With PBE+D3(BJ), we obtain for the (110) surface of In2Si2O7 (space group C2/m) (15.6 Å film) a conduction band minimum below the vacuum level of 5.10 eV. With r2SCAN+rVV10, we obtain for the (10-10) 2H-carborundum surface (space group P6_3mc, No. 186) (d_slab = 5.4 Å, hydrogen termination) a conduction band minimum below the vacuum level of 1.45 eV. With r2SCAN, we obtain for the (001) lithium scandium oxide surface (space group P4_12_12, No. 92) (8.2 Å thick film) a conduction band minimum below the vacuum level of 1.32 eV. Calculations on the (11-20) wurtzite indium monophosphide surface (14.7 Å thick film) with PBE yield a conduction band minimum below the vacuum level of 4.18 eV. Experiment gives InP (F-43m) an electron affinity of 4.4 eV (approximate value). Calculations on the (11-20) surface of GeS (space group R3m) (15.0 Å film) with HSEsol yield a conduction band minimum below the vacuum level of 4.01 eV. In the lab, GeS (Pnma) shows an electron affinity of 4.11 eV (photoemission ionisation energy minus band gap). With PBE+D3, we obtain for the (010) ordered Ge0.5Si0.5O2 surface (space group Cmmm, No. 65) (12.4 Å thick film) a conduction band minimum below the vacuum level of 5.67 eV. Calculations on the (100) Ga3PAs2 surface (space group Imm2, No. 44) (7.9 Å thick film) with PBE yield a conduction band minimum below the vacuum level of 4.02 eV. With PBEsol, we obtain for an atomically thin sheet of gallium monotelluride a conduction band minimum below the vacuum level of 3.82 eV. With HSE06@PBE, we obtain for the (110) magnesium monoxide surface (6.0 Å thick film) a conduction band minimum below the vacuum level of 2.53 eV. Experimentally, MgO (Fm-3m) has an electron affinity of 1.2 eV. Calculations on an atomically thin sheet of MoSTe (space group P-3m1, No. 164) (N = 3 layers) with PBE+D3(BJ) (remark: doubtful) yield a conduction band minimum below the vacuum level of 3.54 eV. Calculations on the (010) surface of BaAu2PbO4 (space group C2/m) (3.8 Å film) with r2SCAN yield a conduction band minimum below the vacuum level of 4.84 eV. Calculations on a (11-20)-oriented film of ordered Sc0.5In0.5N (~7 Å thick, outermost Sc replaced by Al) with RPBE yield a conduction band minimum below the vacuum level of 3.93 eV. Calculations on an atomically thin sheet of BiSbSe3 (space group R3m, No. 160) (N = 2 layers) with LDA (remark: doubtful) yield a conduction band minimum below the vacuum level of 5.28 eV. Calculations on a sheet of InGaS2 (space group R3m) (2 layers) with PBE+D2 (remark: doubtful) yield a conduction band minimum below the vacuum level of 4.28 eV. With PBE, we obtain for the (100) surface of PbSbS2Br (space group C2/m) (20.5 Å film) a conduction band minimum below the vacuum level of 4.27 eV. Calculations on the (0001) rh-diindium trioxide surface (12.1 Å thick film) with revPBE yield a conduction band minimum below the vacuum level of 4.76 eV. Experiment gives In2O3 (Ia-3) an electron affinity of 4.5 eV.